{"compound": "Cd6 S2 Se1 Te3", "space_group": "Cm", "system": "biaxially strained by +1% in the (001) plane", "method": "HSE06", "calculated direct gap E_g,dir [eV]": 1.281}
{"compound": "Al2 Be8 Co1 Ir1", "space_group": "P-4m2", "system": "at a pressure of 1.5 GPa", "method": "HSE06", "calculated direct gap E_g,dir [eV]": 0.896, "median ħω of optical transitions [eV]": 3.716}
{"compound": "CH6N4O4", "space_group": "P21/c", "system": "at 6 GPa", "method": "HSE06+D3", "calculated direct gap E_g,dir [eV]": 3.306}
{"compound": "N1 Nb1 O2 Sr1", "space_group": "Ima2", "method": "revPBE0", "calculated direct gap E_g,dir [eV]": 3.617, "lab value": "N1 Nb1 O2 Sr1 (alloy, I4/mcm): band gap 1.9 eV (optical absorption edge)"}
{"compound": "CuAgGa4As2Te4", "space_group": "C222", "method": "HSE06", "calculated direct gap E_g,dir [eV]": 0.711}
{"compound": "Cs6TaNbS8", "space_group": "P-43m", "method": "HSE06", "calculated direct gap E_g,dir [eV]": 3.506, "median ħω of optical transitions [eV]": 7.415}
{"compound": "C20H17ClN2O4", "space_group": "P1", "method": "DD-PBE0", "calculated direct gap E_g,dir [eV]": 5.444}
{"compound": "C10H9NO2", "space_group": "P21", "method": "HSE06+D3(BJ)", "calculated direct gap E_g,dir [eV]": 4.190}
{"compound": "C22H14", "space_group": "P-1", "method": "HSE06+D3", "calculated direct gap E_g,dir [eV]": 1.273, "lab value": "optical gap 1.84 eV (single crystal, 20 K, transmission EELS)"}
{"compound": "Cd6 S2 Se3 Te1", "space_group": "Cm", "system": "biaxially strained by +1.6% in the (001) plane", "method": "evGW@r2SCAN", "calculated direct gap E_g,dir [eV]": 1.347}
{"compound": "Al1 Ga4 In1 O12 Sc2", "space_group": "C2", "system": "-1% uniaxial strain parallel to [100]", "method": "MVS", "calculated direct gap E_g,dir [eV]": 3.803}
{"compound": "Ba1 Cd2 Cs2 Se4", "space_group": "C2/m", "method": "ωB97X", "calculated direct gap E_g,dir [eV]": 6.574}